DFT (LDA) predicts that LaTaO4 (P-4m2) has a volume of 12 Å³ per atom. Measurements on LaTaO4 (Cmc21) find a volume of 13.63 Å³/atom (diffraction).
PET-OMat-S (machine-learned potential) gives Cu2O (Pn-3m) (+3% shear strain between [001] and [110]) an E(ε) − E(0) of -0.065 meV per atom and a shear stress of -0.376 GPa.
PET-OMat-S (machine-learned potential) predicts that Cs2Ba3Sr3 (R3m) has a lowest zone-center optical phonon frequency (negative if imaginary) of 24.56 1/cm.
DFT-PBEsol predicts that ZrWC2 (P-6m2) (+2% biaxial strain in the (0001) plane) has a strain perpendicular to the (0001) plane of -0.683 %.
DFT-r2SCAN gives rutile HfO2 a volumetric mass density of 9.398 g cm⁻³, a mean NN distance of 2.078 Å, a lattice parameter along the a axis of 4.817 Å, a cell parameter along the c axis of 3.206 Å and a minimum nearest-neighbour distance for Hf of 2.078 Å. As measured, HfO2 (phase not stated) has a density of 10 g/cm³.
DFT-PBE gives AgCuS (Cmcm) ((010) biaxial strain, ε = -3.6%) a first-shell Ag bond distance (max.) of 2.443 Å and a strain perpendicular to the (010) plane of 3.092 %.
DFT-PBE predicts that perovskite CsCaF3 has a volume of 19 Å³ per atom.
optB88-vdW gives Co5C8 (F-43m) (remark: doubtful) a DOS near EF (about ±0.4 eV) of 0.592 states/eV per atom.
PET-OMat-S (machine-learned potential) gives Hg3S2Se (I-4m2) a heat of formation of -0.1 eV atom⁻¹.
DFT-PBE gives LiNbSe3 (R-3c) (at 16 GPa) a volume of 19 Å³ per atom.
DFT (LDA) predicts that fluorite-type HgF2 (remark: doubtful) has an orientationally averaged electronic relative permittivity εr,∞ of 3.955 and a long-wavelength refractive index n∞ averaged over polarisation directions of 1.989.
DFT-PBEsol gives Li2AgCl3 (Immm) (+1.6% biaxial strain in the (100) plane) a volume of 18 Å³ per atom.
CHGNet 0.3.0 (machine-learned potential) predicts that BaCuHfO4 (I4mm) (at 8 GPa) has a volume of 13 Å³ per atom.
DFT-PBEsol gives Zr2SnGeO8 (Cmm2) a volumetric mass density of 5.901 g cm⁻³, a mean NN distance of 1.984 Å, a lattice parameter along the a axis of 6.670 Å, a b lattice parameter of 6.691 Å, a cell parameter along the c axis of 6.328 Å and a mean distance d_avg of the 6 nearest atoms from the Zr site of 2.093 Å.
SevenNet-0 (machine-learned potential) gives W2MoCrN4 (P-3m1) (-2% uniaxial deformation along [0001]) a volume of 10 Å³ per atom.
DFT-PBEsol gives ScInN2 (R-3m) (+1.5% uniaxial deformation along [1-100]) an E(ε) − E(0) of 2.639 meV per atom and a uniaxial stress (+ tensile, − compressive) of 4.644 GPa.
DFT-PBEsol gives rocksalt HfN (Fm-3m) ((111) biaxial strain, ε = +1.2%) a volume of 12 Å³ per atom. As measured, unstrained HfN (Fm-3m) has a volume of 11.53 Å³/atom (diffraction).
DFT-PBEsol gives Ca2TiSiO6 (Fm-3m) ((001) biaxial strain, ε = +3%) an electron band mass of 1.04 m₀.
DFT-r2SCAN predicts that L10 FePd (P4/mmm) (at 10 GPa) has a net spin moment of 1.7 μB per atom. Experiment gives FePd (alloy, Fm-3m) at ambient pressure a saturation moment per atom of 1.685 μB (magnetic induction).
DFT-PBEsol gives Zr3ScN (Cmcm) (remark: doubtful: it includes the strain energy of another functional's geometry) a heat of formation of -0.8 eV atom⁻¹.
DFT-PBE predicts that a 2D form of Ti2Se3S (biaxial in-plane strain ε = +4.5%) has an E(ε) − E(0) of 39.55 meV per atom and a mean in-plane stress (σxx + σyy)/2 (negative in compression) of 3.727 N/m.
SCAN predicts that V3Mn3Sn2 (Pm) (remark: doubtful) has a net spin moment of 0.8 μB per atom.
DFT-PBEsol predicts that Ag6Cu6Sn3Sb (Pmm2) ((001) biaxial strain, ε = -3%) has a first-shell Ag bond distance (max.) of 3.271 Å and a strain perpendicular to the (001) plane of 5.068 %.
TASK gives Cd2MgS2Se (Imm2) an electron band mass of 0.25 m₀.
DFT-HSE06 predicts that a sheet of W2Se3Te (remark: doubtful) has a conduction band minimum below the vacuum level of 3.7 eV.
DFT-HSE06 gives Sb2O5 (P21/c) (+1.6% biaxial strain in the (100) plane) a calculated direct gap Eg,dir of 1.731 eV.
DFT (LDA) predicts that NiAs2O6 (P-31m) has a maximum local spin moment of 1.602 μB. In experiments on NiAs2O6 (P-31m), the ordered moment is 2.11 μB (for Ni, neutron powder diffraction).
PET-OMAD-S (machine-learned potential) predicts that WMoSe6 (P4mm) has a lowest zone-center optical phonon frequency (negative if imaginary) of -65.10 1/cm.
DFT-PBE predicts that YCrFe11 (Imm2) has a lattice parameter along the a axis of 4.672 Å, a b lattice parameter of 8.363 Å and a cell parameter along the c axis of 8.490 Å.
DFT-r2SCAN gives Al (Fm-3m) a compression modulus of 93 GPa. In experiments on it, the bulk modulus is 75.9 GPa (single crystal, from literature single-crystal elastic constants).
MACE-MPA-0 (machine-learned potential) gives La2NiScO6 (P4/mmm) a lowest zone-center optical phonon frequency (negative if imaginary) of -92.00 1/cm.
revPBE gives α-MnS (Fm-3m) (remark: not the ground state; without LO-TO splitting) a highest-frequency Γ mode without LO–TO splitting of 186 1/cm. Measurements on it find a highest zone-centre phonon of 185 cm⁻¹ (rock salt, infrared reflectance).